PBE predicts that the (010) surface of TaNb3O8 (Cmmm) (3.5 Å film) has an average distance from each atom to its closest neighbor of 1.971 Å, a distance between the top and bottom atomic planes of the slab of 2.567 Å and a shortest interatomic distance of 1.943 Å. r²SCAN+rVV10 predicts that a Bi substitutional on Te in hexagonal MoSeTe (#187) (substituted fraction x = 1/8) (remark: doubtful: the moment doesn't fit the electron count, so bands are partly filled on this k-mesh) has a calculated ε(lowest unoccupied) − ε(highest occupied) of 0.000 eV. PBE+D3(BJ) predicts that a neutral vacant P site in trigonal Al2AsP (#156) (36-atom supercell) (remark: doubtful) has a total spin moment per cell of 0.250 μ_B and a largest local spin magnetic moment μ_spin of 0.066 μ_B. LDA predicts that a neutral vacant Zr site (site 1 of 2) in trigonal HfZrMoN3 (#156) (48-atom supercell) has a near-Fermi-level density of states (DOS, window half-width ≈ 0.4 eV) of 0.381 states/eV per atom. PBEsol gives Bi substituting for Hf in Ba3ZrHf2O9 (P4/mmm) (1 in 4) (remark: doubtful) a total spin moment per cell of 0.250 μ_B and a largest local spin magnetic moment μ_spin of 0.033 μ_B. r2SCAN gives AlGaSb2 (P-4m2) a Debye temperature from elastic constants of 283.2 K. PBE+D3(BJ) gives Ca2PbSnO6 (C2/m) a volume per atom of 13.6 Å^3/atom. PBEsol gives D019 YAl3 (#194) an a of 6.229 Å, a lattice parameter c of 4.568 Å, a crystallographic density D_x of 3.674 g/cm³, an average distance from each atom to its closest neighbor of 2.830 Å and a shortest interatomic distance of 2.761 Å. Measurements on YAl3 (P63/mmc) find a = 6.276, c = 4.582 Å. Measurements on YAl3 (hexagonal, high-temperature) find a density of 3.6 g/cm³. MACE-MPA-0 (machine-learned potential) predicts that orthorhombic CaZn4Cu (#65) has a formation enthalpy of -0.23 eV/atom. r²SCAN+D3(BJ) gives a N substitutional on C (next to 1 Hf and 3 Si) in trigonal HfSiC2 (#156) (substituted fraction x = 1/18) a calculated largest energy gap near the Fermi level of 1.260 eV and a calculated ε(lowest unoccupied) − ε(highest occupied) of 0.000 eV. HSE06@PBE predicts that trigonal SnSSe (#156) has a calculated largest energy gap near the Fermi level of 1.059 eV and a calculated ε(lowest unoccupied) − ε(highest occupied) of 1.059 eV. Experiment gives SnSSe (alloy, P-3m1) a band gap of 1.59 eV (nanostructure, diffuse reflectance). PBE+D3(BJ) predicts that V substituting for Mo in WMoSe4 (P-6m2) (under +2.4% of biaxial strain in the (0001) plane, 1 in 4) has a ΔE_sub of 0.04 eV.